DFT results

With r2SCAN, we obtain for CdZn<sub>3</sub>Sr<sub>2</sub>Ge<sub>2</sub>Si<sub>2</sub> in C2, #5 a V/N of 20.5 Å³/atom.
Calculations on W<sub>2</sub>Ni<sub>2</sub>TiHf in Imm2, #44 with WC yield a calculated E<sub>g</sub> of 0.00 eV.
Calculations on CrMgSr<sub>2</sub>O<sub>6</sub> in I4/m, #87 with PBEsol (remark: doubtful) yield a conduction-band effective mass of 0.89 mₑ.
Calculations on GaPt<sub>2</sub>CaSr in Imm2, #44 (-0.5% biaxial strain in the (010) plane) with HSE06 yield a density of states N(E) averaged over approximately E<sub>F</sub> ± 0.2 eV of 0.285 states/eV per atom, an energy difference ΔE with respect to the unstrained lattice of 0.546 meV/atom and an average in-plane stress (tensile positive) of -0.743 GPa.
Calculations on SnRuMn<sub>2</sub>Sc<sub>2</sub> in C2/m, #12 with HSE06 yield a density of states N(E) averaged over approximately E<sub>F</sub> ± 0.4 eV of 0.381 states/eV per atom, a degree of spin polarisation around E<sub>F</sub> of -31.56 %, a maximum local spin moment of 4.210 μB and a mixing energy relative to Sc<sub>2</sub>Ru<sub>3</sub>Sn and Sc<sub>2</sub>Mn<sub>3</sub>Sn in the P-3m1 structure of 0.679 meV/atom.
With LDA, we obtain for GaCo<sub>2</sub>CrC in P4/mmm, #123 a density of states N(E) averaged over approximately E<sub>F</sub> ± 0.4 eV of 0.923 states/eV per atom, a degree of spin polarisation around E<sub>F</sub> of -22.95 % and a maximum local spin moment of 1.125 μB.
Calculations on alpha-PbO2-type GeO2 in Pbcn with mBEEF yield a V/N of 9.1 Å³/atom. In experiments on GeO2 (P42/mnm), the volume is 9.26 Å³/atom (diffraction).
Calculations on NiIrNa<sub>2</sub> in R3m, #160 with HSEsol yield a magnetization M of 0.33 μB/atom.
Calculations on RbNbSe3 in Cmc21 with PET-OMat-S (machine-learned potential) yield an E<sub>f</sub> of -0.94 eV/atom.
With MACE-MPA-0 (machine-learned potential), we obtain for HfTiN2O in I4mm a V/N of 15.9 Å³/atom.
Calculations on Al<sub>4</sub>S<sub>4</sub>TeSe in Imm2, #44 with HSE06 yield a V/N of 25.2 Å³/atom.
With vdW-DF-cx, we obtain for NbAlO<sub>4</sub> in Pnc2, #30 (+1.6% uniaxial strain along [100]) an energy difference ΔE with respect to the unstrained lattice of 2.337 meV/atom and a σ<sub>uniaxial</sub> (tensile > 0) of 4.883 GPa.
With HSE06, we obtain for Sr<sub>2</sub>OTe in P4/nmm, #129 a calculated E<sub>g</sub> of 2.84 eV.
Calculations on CaF2-type Al<sub>2</sub>Pt (-1.2% uniaxial strain along [001]) with HSE06 yield a V/N of 17.1 Å³/atom. In the lab, unstrained Al2Pt (Fm-3m) shows a volume of 17.20 Å³/atom (diffraction).
With vdW-DF-cx, we obtain for VSr<sub>3</sub>PO<sub>8</sub> in R3m, #160 a V/N of 13.4 Å³/atom.
Calculations on ScZrY<sub>2</sub>P<sub>2</sub> in Immm, #71 (-1.6% biaxial strain in the (001) plane) with HSE06 yield a calculated E<sub>g</sub> of 0.00 eV.
With AM05, we obtain for AgCoB in P4/nmm a calculated E<sub>g</sub> of 0.00 eV.
With r2SCAN, we obtain for AgRh<sub>2</sub>La<sub>2</sub> in P2/m, #10 (-1.2% biaxial strain in the (001) plane) (remark: without LO-TO splitting) a highest optical phonon frequency at Γ of 158 cm⁻¹.
With r2SCAN+D3(BJ)-ATM, we obtain for ScLiSTe in Cc, #9 (remark: doubtful: it includes the strain energy of another functional's geometry) an E<sub>f</sub> of -1.53 eV/atom.
Calculations on ordered Sn<sub>0.375</sub>Ge<sub>0.25</sub>Si<sub>0.375</sub> in P3m1, #156 with r2SCAN yield a density of states N(E) averaged over approximately E<sub>F</sub> ± 0.2 eV of 0.147 states/eV per atom.
Calculations on MgKTeI in P3m1, #156 with PET-OMAD-S (machine-learned potential) (remark: without LO-TO splitting) yield a highest optical phonon frequency at Γ of 267 cm⁻¹.
Calculations on Al<sub>4</sub>NiPt<sub>2</sub>Co in Cmmm, #65 with PBEsol yield a Debye temperature from elastic constants of 338.9 K.
Calculations on ordered ScAl<sub>0.5</sub>Ga<sub>0.5</sub> in Fm-3m, #225 with PET-OMat-S (machine-learned potential) yield a lowest optical phonon frequency at Γ (imaginary shown as negative) of 178.5 cm⁻¹.
With PET-OMat-S (machine-learned potential), we obtain for GaInMnTe<sub>4</sub> in I-4, #82 (remark: not the ground state) an elastic stiffness constant C<sub>44</sub> of 16.84 GPa, an isotropic Poisson ratio (VRH) of 0.270, a longitudinal wave speed c<sub>L</sub> in a polycrystal of 2.825 km/s, a v<sub>t</sub> (polycrystal) of 1.586 km/s and a Debye temperature from elastic constants of 162.2 K.